Simulation summary

compound & symmetry & case & theory & remark & result & observed \\
\hline
ordered ZnGe₀.₅Si₀.₅SbAs & #5 & - & mBEEF & - & average electron effective mass 0.15 m₀ & - \\
Nb₃AlCN & #164 & - & WC & - & density of states within about 0.4 eV of the Fermi energy 0.434 states/eV per atom & - \\
PdGeSe₄ & #10 & - & r2SCAN+D3(BJ) & - & minimum distance from Ge to its nearest neighbors 2.510 Å; longest Ge bond length in the first coordination shell 2.555 Å & - \\
In4Al4SbAs7 & R3m & - & PET-MAD-S 1.6 (machine-learned potential) & without LO-TO splitting & highest phonon wavenumber at q = 0 (without LO–TO splitting) 373 cm⁻¹ & - \\
Pd₃In & #221 & under uniaxial strain of -0.8% in the [110] direction & r²SCAN & - & wavenumber of the lowest-lying optical phonon at the Brillouin zone centre (negative if imaginary) 117.5 cm⁻¹ & - \\
B2 ruthenium aluminide & - & +4.5% [001]/[110] shear strain & PBEsol & without LO-TO splitting & highest phonon wavenumber at q = 0 (without LO–TO splitting) 356 cm⁻¹ & - \\
β-yttrium disilicate & #12 & +1.5% (100) biaxial strain & r²SCAN & - & longest O bond length in the first coordination shell 1.639 Å; out-of-plane strain normal to (100) -1.245 % & - \\
cubic titanium disulfide & #227 & - & LDA & - & volume per atom 17.8 Å³ per atom & TiS2 (C2/m): volume 39.12 Å³/atom (diffraction) \\
KRb3Cl4F4 & Amm2 & - & r2SCAN+rVV10 & - & volume per atom 23.3 Å³ per atom & - \\
D0c Pt₃Al & - & - & r²SCAN & - & mass density 17.23 g/cm3; average nearest-neighbor distance 2.598 Å; unit cell dimension a 5.471 Å; c-axis length 7.885 Å; average Pt-site bond length (first coordination sphere) 2.796 Å & Pt3Al (phase not stated): density 17.453 g/cm³ (X-ray) \\
Co₂PdSn₄ & #166 & - & MACE-MPA-0 (machine-learned potential) & - & Voigt–Reuss–Hill shear modulus 39.30 GPa; Young's modulus (Voigt–Reuss–Hill average) 104.1 GPa; elastic stiffness constant C11 140.2 GPa; elastic stiffness constant C12 79.16 GPa; elastic stiffness constant C13 75.40 GPa; elastic stiffness constant C33 150.9 GPa & - \\
Mg₂HfO₄ & #12 & - & r²SCAN & - & mass density 5.468 g/cm3; average nearest-neighbor distance 1.975 Å; unit cell dimension a 10.95 Å; unit-cell edge length b 3.290 Å; c-axis length 5.117 Å; conventional unit cell angle β 106.4 deg & - \\
La₂AuCuGe₂ & #156 & - & HSE06 & doubtful: it includes the strain energy of another functional's geometry & formation energy -0.85 eV atom⁻¹ & - \\
MoTiSiGe₃ & #5 & - & rev-vdW-DF2 & doubtful: it includes the strain energy of another functional's geometry & formation energy -0.21 eV atom⁻¹ & - \\
RuGa2 & Fddd & - & HSE06 & - & theoretical VBM–CBM gap 0.57 eV & optical gap 0.85 eV (300 K, direct) \\
Zn6Te5O & Pm & - & HSE06 & - & average electron effective mass 0.12 m₀ & - \\